DFT results

In experiments on WC (P-6m2), the shear modulus is 270 GPa (ceramic, typical value), the Young's modulus is 700 GPa (single crystal, whisker, along its axis), the Poisson's ratio is 0.22 (hexagonal), the C11 is 720 GPa (single crystal, ultrasonic pulse-echo), the C12 is 254 GPa (single crystal, ultrasonic pulse-echo) and the C13 is 267 GPa (single crystal). At the PBE level, alpha-WC shows an isotropic modulus of rigidity of 281 GPa, an isotropic modulus of elasticity E of 679 GPa, a Poisson's ratio of a randomly oriented polycrystal of 0.207, an elastic constant C11 of 700 GPa, an elastic constant C12 of 231 GPa and an elastic constant C13 of 171 GPa.

Measurements on AgInTe2 (I-42d) find a formation enthalpy of -115.1 kJ/mol (powder, 298 K, solid-state EMF at 420-489 K). According to revPBE, tetragonal AgInTe2 [I-42d] has a ΔE_f of -0.32 eV per atom.

When CuAs2O4 (P42/mbc) is measured, the highest zone-centre phonon is 810 cm⁻¹ (micro-Raman). At the AM05 level, CuAs2O4 [P42/mbc] (remark: without LO-TO splitting) shows a highest optical phonon frequency at Γ of 749 cm-1.

Experiment gives Sr2MgSi2O7 (P-421m) a = 8.01, c = 5.164 Å (powder X-ray diffraction). According to RPBE, Sr-åkermanite (Sr2MgSi2O7) has a unit-cell edge length a of 8.176 Å and a lattice constant c of 5.296 Å.